DFT results

Hf1 Si4 V1 (space group Amm2, No. 38) by DFT (PBE) -> ΔHf -0.40 eV/atom
Cr2 N1 P3 W2 (space group P3m1, No. 156) by DFT (PBE) -> ΔHf -0.27 eV/atom
As3 Cs4 Sb3 (space group Cm, No. 8) by DFT (LDA) (remark: doubtful: it includes the strain energy of another functional's geometry) -> ΔHf -0.36 eV/atom
Ge2 Si1 Sn1 (space group Cm, No. 8) by BLYP (remark: doubtful: it includes the strain energy of another functional's geometry) -> ΔHf 0.13 eV/atom
B4 Fe3 Ni5 (space group Pm, No. 6) by DFT (PBE) -> ΔHf -0.25 eV/atom
Ge2 Si9 Sn1 (space group Cm, No. 8) by WC (remark: doubtful: it includes the strain energy of another functional's geometry) -> ΔHf 0.05 eV/atom
Ge2 S1 Se3 Sn2 (space group Pm, No. 6) by rev-vdW-DF2 -> ΔHf -0.38 eV/atom
orthorhombic sodium metatantalate (space group Pnma, No. 62) by DFT (r2SCAN) (remark: doubtful: it includes the strain energy of another functional's geometry) -> ΔHf -2.93 eV/atom; vs experimental value: formation enthalpy -1378 kJ/mol (orthorhombic perovskite, powder, 298 K, oxide melt solution calorimetry with thermochemical cycle)
Co3 Ni1 Pd4 (space group R-3m, No. 166) by DFT (PBEsol) -> ΔHf 0.10 eV/atom
Al3 As6 Ga4 P1 (space group R3m, No. 160) by PET-OMat-S+D3(BJ) (machine-learned potential) -> ΔHf -0.35 eV/atom
CoSnCl6 (space group R3), sheet, 1 layer by rev-vdW-DF2 -> ΔHf -0.88 eV/atom
La1 O14 Sc1 Si4 Y2 (space group C2, No. 5) by RPBE (remark: doubtful: it includes the strain energy of another functional's geometry) -> ΔHf -3.02 eV/atom
Al2 Ti1 (space group Cmmm, No. 65) by DFT (PBE) (remark: doubtful: it includes the strain energy of another functional's geometry) -> ΔHf -0.43 eV/atom
Na4 S1 Se5 (space group Cm, No. 8) by DFT (PBEsol) -> ΔHf -0.64 eV/atom
Al1 Ga1 In6 P8 (space group P1, No. 1) by MS2 (remark: doubtful: it includes the strain energy of another functional's geometry) -> ΔHf -0.31 eV/atom
Al1 Hf3 N2 Sc1 Zr1 (space group P3m1, No. 156) by DFT (PBE) (remark: doubtful: it includes the strain energy of another functional's geometry) -> ΔHf -1.06 eV/atom